Q: What does hybrid DFT (HSE06) give for Co3Sn3Ge3IrTe6 in R-3?
A: The calculated band-gap energy is 1.10 eV.

Q: What does hybrid DFT (HSE06) give for zinc-blende InAs in F-43m?
A: The calculated band-gap energy is 0.43 eV.
When InAs (F-43m) is measured, the band gap is 0.36 eV (zincblende, 298 K).

Q: What does G0W0 with spin-orbit coupling give for Ca2PbGeTe4 in Pm?
A: The calculated band-gap energy is 1.04 eV.

Q: What does hybrid DFT (HSE06) give for the magnesium cobalt oxide MgCo2O4 in P2/m?
A: The calculated band-gap energy is 3.24 eV.

Task: estimate the hybrid DFT (HSE06) result for LiHoMgWN4 in P21/c (remark: 4f levels left out).
Answer: calculated band-gap energy 3.37 eV

Q: What does hybrid DFT (HSE06) give for In3O3N in R-3m?
A: The calculated band-gap energy is 1.34 eV.

Q: What does r2SCAN+U give for YCr(BO3)2 in R-3?
A: The calculated band-gap energy is 3.35 eV.

Task: estimate the hybrid DFT (HSE06) result for GeSiAs in R-3m.
Answer: calculated band-gap energy 0.42 eV

Q: What does hybrid DFT (HSE06) give for AgGe2SbTe4 in R3m?
A: The calculated band-gap energy is 0.39 eV.

Task: estimate the DFT (r2SCAN) result for VRuB2 in Pmc21.
Answer: calculated band-gap energy 0.00 eV

Q: What does DFT (r2SCAN) give for the titanium tantalum nitride Ti8Ta5N15 in P-1?
A: The calculated band-gap energy is 0.00 eV.

Task: estimate the DD-r2SCANH with spin-orbit coupling result for the copper zinc iodide Cu2ZnI4 in I-42m.
Answer: calculated band-gap energy 3.44 eV
When Cu2ZnI4 (I-42m) is measured, the band gap is 3.1 eV (film, optical absorption).